Computed values

| crystal | space group | case | lab value | method | remark | result |
|---|---|---|---|---|---|---|
| orthorhombic TiGe | Cmcm | (001) slab, 9.2 Å thick | - | r²SCAN | - | mean distance to the nearest neighbour 2.553 Å; distance between the film's outermost nuclei 7.728 Å; shortest distance between two atoms 2.524 Å |
| tetragonal RhNb4Ta3 | P4/mmm | (110) slab, 11.5 Å thick | - | r²SCAN+SOC | - | work function 4.54 eV |
| scheelite-type scandium orthovanadate | - | point defect Re_V, sublattice concentration 1/8 | - | PBEsol | doubtful: two programs disagree under PBEsol | substitution energy 4.17 eV |
| trigonal Sn2AuCo3 | P-3m1 | (10-10) slab, 14.9 Å thick | - | r²SCAN | - | work function 4.42 eV |
| LaTaGe | P4/nmm | (100) surface, 6.1 Å film | - | r²SCAN+SOC | - | density of states within about 0.2 eV of the Fermi level 1.073 states/eV per atom |
| monoclinic Pt2Hf3Se10 | C2/m | point defect I_Se (site 5 of 5), 5% I-doped | - | HSE06+D3(BJ) | doubtful: the cells may differ in a second way, such as a distortion that only some of them made, so their differences needn't come from the stated change | calculated widest gap near the Fermi level 0.402 eV |
| Sn7Au2Ni4 | - | (001) thin film, ca. 8 Å thick, in the ordered crystal's own setting | - | OFR2 | - | density of states within about 0.2 eV of the Fermi level 0.620 states/eV per atom |
| orthorhombic GaNi2Ge2 | Pmmn | (100) slab, 4.0 Å thick | - | PBEsol | - | density of states within about 0.2 eV of the Fermi level 0.577 states/eV per atom |
| tetragonal Hg5CdMg2S8 | I-42m | - | - | PBEsol | - | formation energy -0.57 eV/atom |
| cubic Pt3Co | Pm-3m | point defect Li_Pt, sublattice concentration 1/24 | - | HSE06 | - | density of states within about 0.4 eV of the Fermi level 0.527 states/eV per atom; spin polarisation near the Fermi level -10.52 %; net spin moment of the cell 23.62 μB; largest spin moment on one atom 2.498 μB |
| Sc5RhAu4 | P4/mmm | neutral Au vacancy (14-fold site), 40-atom cell | - | r²SCAN+SOC | - | density of states within about 0.4 eV of the Fermi level 0.664 states/eV per atom |
| monoclinic In5N2PAs2 | Cm | point defect Cu_i^0, 30-atom supercell, referenced to the pure elements | - | r²SCAN | - | formation energy 0.57 eV |
| orthorhombic Al6CoRuFe4 | Cmmm | - | - | r²SCAN+rVV10 | - | density of states within about 0.4 eV of the Fermi level 0.501 states/eV per atom; spin polarisation near the Fermi level -34.30 %; largest spin moment on one atom 2.305 μB |
| hexagonal SnNb3S6 | P6322 | niobium-site vanadium (site 2 of 2), sublattice concentration 1/12 | - | GFN1-xTB (tight binding) | - | density of states within about 0.4 eV of the Fermi level 0.832 states/eV per atom |
| monoclinic dibarium titanate | - | point defect Sr_Ba (6-fold site), sublattice concentration 1/8 | - | HSE06 | - | calculated widest gap near the Fermi level 5.745 eV; calculated gap between filled and empty levels 5.745 eV |
| triclinic Al3Ag7 | P1 | point defect V_Al^0 (site 1 of 3), 30-atom supercell, Al-rich conditions | - | r²SCAN | - | formation energy 0.64 eV |
| monoclinic Pt3Ge2Si2 | C2/m | - | - | HSE06 | - | density of states within about 0.2 eV of the Fermi level 0.225 states/eV per atom |
| cubic GaAu2Mn | Fm-3m | - | - | PBEsol | - | density of states within about 0.4 eV of the Fermi level 0.408 states/eV per atom; spin polarisation near the Fermi level -18.84 %; largest spin moment on one atom 3.835 μB |
| TaAsTe | Immm | (001) surface, 19.3 Å film | - | r²SCAN+SOC | - | calculated band gap 0.00 eV |
| orthorhombic Ga2In2NAs3 | Pmm2 | - | - | r²SCAN | - | volume 22.0 Å³/atom |
| ScZrBi | I4/mmm | - | - | HSEsol | - | density of states within about 0.4 eV of the Fermi level 0.740 states/eV per atom |
| L12 GaFe3 | Pm-3m | - | GaFe3 (Fm-3m): ordered moment = 2.5 μB (for Fe) | LDA | - | density of states within about 0.4 eV of the Fermi level 0.826 states/eV per atom; spin polarisation near the Fermi level -17.80 %; largest spin moment on one atom 2.260 μB |
| PbZnCa | - | (10-10) thin film, slab thickness of about 12 Å | - | PBEsol | - | work function 4.09 eV |
| monoclinic HfGe3O8 | C2/m | point defect Ga_Ge (site 2 of 2), sublattice concentration 1/9 | - | r²SCAN | - | lattice constant a 9.036 Å; lattice constant b 5.961 Å; lattice constant c 4.545 Å; mean distance from the doped site to its 6 nearest neighbours 1.976 Å; change in volume per atom 1.028 % |